Calculated properties

Crystal & Space group & System & Theory & Remark & Result & experiment \\
\hline
MoOS & P4/nmm & two-dimensional structure, 1 monolayer & PBE+D3(BJ) & - & density of states within about 0.2 eV of the Fermi level 0.514 states/eV per atom & - \\
Sr2ZrMnO6 & P4/mmm & - & PW91 & not the ground state & magnetic moment 0.3 μB/atom & - \\
NbS2 & P-3m1 & two-dimensional structure, 2L & vdW-DF & - & density of states within about 0.2 eV of the Fermi level 0.689 states/eV per atom & - \\
TiTaO4 & I41md & (110) surface, 7.1 Å film & DFT (PBEsol) & - & work function 4.4 eV & - \\
Cd2Zn2S3Se & Pm & neutral S vacancy (site 1 of 3), calculated in a cell of 32 atoms & HSE06@PBE & - & theoretical widest gap near the Fermi level 2.567 eV; theoretical gap between filled and empty levels 2.567 eV & - \\
rock-salt PbTe & - & - & PW91 & - & volume 35 Å³/atom & volume = 33.61 Å³/atom (298 K, diffraction) \\
Co2Ni2CuPd3 & Pmm2 & - & SevenNet-l3i5 (machine-learned potential) & - & shear modulus (Hill average) 59.12 GPa; Young's modulus (Hill average) 159.1 GPa; highest zone-centre vibration of the computed cell 276.1 cm⁻¹; Poisson's ratio (Hill average) 0.345; longitudinal speed of sound in a polycrystal 4.969 km/s; transverse speed of sound in a polycrystal 2.417 km/s & - \\
BN & P-6m2 & two-dimensional structure, 1 monolayer & r2SCAN meta-GGA & - & electron affinity 0.8 eV & BN (cubic, F-43m): electron affinity = -0.3 eV \\
InTe & I4/mcm & substitutional Se on the Te site, 1-in-16 doping, with +1% equibiaxial strain parallel to (001) & DFT (PBE) & - & theoretical gap between filled and empty levels 0.043 eV & - \\
SnSi2GeO8 & Pm & - & DFT (PBE) & - & mean distance from Si to its 6 nearest neighbours 1.835 Å; mean distance from Ge to its 6 nearest neighbours 1.912 Å & - \\
YScTaNbO8 & P2 & - & DFT (PBEsol) & - & bulk modulus 112 GPa & - \\
(100) Li2CaSiO4 surface & I-42m & 5.0 Å thin film & DFT-LDA & doubtful: it includes the strain energy of another functional's geometry & surface energy 1.3 J/m2 & - \\
BiSbSe3 & - & sheet & PW91 & - & ionization potential 5.5 eV & - \\
Pd2Ni5 & C2/m & - & DFT-LDA & - & lattice constant a 8.347 Å; lattice constant b 2.566 Å; lattice constant c 7.450 Å; density 10.57 g/cm³; mean distance to the nearest neighbour 2.424 Å; β of the conventional cell 94.37 ° & - \\
Ge5SiN8 & I-4 & - & PET-MAD-S 1.6 (machine-learned potential) & - & shear modulus (Hill average) 117.6 GPa; Young's modulus (Hill average) 299.3 GPa; elastic constant C11 307.0 GPa; elastic constant C12 175.2 GPa; elastic constant C13 174.6 GPa; elastic constant C33 313.3 GPa & - \\
alpha-Si3N4 & P31c & neutral O interstitial, 28-atom host supercell, N-rich regime & DFT (PBE) & - & formation energy 1.5 eV & - \\
InGaTe2 & - & substitutional Pb on the Ga site in a sheet, on 1 of 9 sublattice sites & HSE06@PBE & doubtful & net spin moment of the cell 0.999 μB & - \\
(110) rock-salt PbS surface & - & 4.3 Å thin film & DFT (PBE) & - & mean distance to the nearest neighbour 2.727 Å; distance between the film's outermost nuclei 2.025 Å; shortest distance between two atoms 2.727 Å & - \\
(010) BaAg2SnSe4 surface & I222 & 3.9 Å thin film & r2SCAN+rVV10 & - & theoretical smallest direct gap 2.135 eV & - \\
(11-20) HgZn4S5 surface & R3m & 7.7 Å thin film & Stillinger-Weber (force field) & - & surface energy 1.0 J/m2 & - \\
NaZn2Ga2 & I4/mmm & (100) surface, 5.9 Å film & DFT-LDA & - & density of states within about 0.2 eV of the Fermi level 0.407 states/eV per atom & - \\
TaNbCo4 & F-43m & - & DFT (PBE) & - & density of states within about 0.4 eV of the Fermi level 1.446 states/eV per atom & - \\
CsRbZn2Br6 & P-6m2 & - & RPBE & - & bulk modulus 15 GPa & - \\
YLu3O3S3 & Pm & - & r2SCAN meta-GGA & doubtful: it includes the strain energy of another functional's geometry & formation energy -3.1 eV/atom & - \\
WSSe & P-3m1 & two-dimensional structure, 4L & DFT-LDA & - & electron effective mass 0.56 m_e & - \\
GeSi2N4 & P21/m & neutral Si-on-Ge antisite, 28-atom cell, from the pure elements & MACE-MPA-0 (machine-learned potential) & - & formation energy -2.4 eV & - \\
(11-20) SrPtAs surface & P63/mmc & 4.2 Å thin film & DFT-LDA & - & density of states within about 0.4 eV of the Fermi level 0.571 states/eV per atom & - \\
Pr2Co2I & P63/mmc & - & PET-OMat-S (machine-learned potential) & - & formation energy -0.6 eV/atom & - \\
ZrSn3Se8 & P-3m1 & two-dimensional structure, 2L & PBE+D3(BJ) & - & ionization potential 6.0 eV & - \\
SnGeO4 & F222 & - & WC & - & theoretical band gap 1.2 eV & - \\
GeS & - & neutral Ge vacancy in a sheet, 32-atom host supercell, S-rich regime & DFT (PBE) & - & formation energy 1.2 eV & - \\
(001) CrB surface & Cmcm & 21.7 Å thin film & DFT (PBEsol) & - & mean distance to the nearest neighbour 1.945 Å; distance between the film's outermost nuclei 20.26 Å; shortest distance between two atoms 1.740 Å & - \\